Task: estimate the r2SCAN+rVV10 result for fluorite-type LuH$_{2}$ (No. 225).
Answer: average volume per atom 10.3 Å³/atom
As measured, LuH2 (Fm-3m) has a volume of 10.62 Å³/atom (diffraction).

Task: estimate the r2SCAN meta-GGA result for SrCaSi (No. 62).
Answer: average volume per atom 30.3 Å³/atom
Experiment gives it a volume of 30.63 Å³/atom (diffraction).

Task: estimate the r2SCAN+U result for CaNiF$_{6}$ (No. 148).
Answer: average volume per atom 12.8 Å³/atom

Task: estimate the HSE06+D3 result for MgIn2Se4 (R-3m).
Answer: average volume per atom 26.1 Å³/atom

Q: What does r2SCAN+U give for CuCoMn2O6 (P1)?
A: The average volume per atom is 9.7 Å³/atom.

Task: estimate the r2SCAN+rVV10 result for 4H-PbI2 (P63mc).
Answer: average volume per atom 42.4 Å³/atom
When PbI2 (P63mc) is measured, the volume is 41.84 Å³/atom (diffraction).

Task: estimate the HSE06 hybrid DFT result for CaZn$_{2}$O$_{3}$ (No. 31).
Answer: average volume per atom 12.8 Å³/atom

Q: What does optB86b-vdW give for InSn$_{2}$Br$_{5}$ (No. 140)?
A: The average volume per atom is 30.1 Å³/atom.

Task: estimate the r2SCAN+rVV10 result for SrPb$_{2}$As$_{2}$ (No. 166).
Answer: average volume per atom 30.0 Å³/atom

Task: estimate the r2SCAN+rVV10 result for LiIn$_{3}$Bi (No. 160).
Answer: average volume per atom 30.5 Å³/atom

Q: What does r2SCAN+rVV10 give for PdSe$_{2}$Br$_{6}$ (No. 2)?
A: The average volume per atom is 30.2 Å³/atom.

Q: What does r2SCAN meta-GGA give for Rb$_{2}$PtH$_{6}$ (No. 225)?
A: The average volume per atom is 17.1 Å³/atom.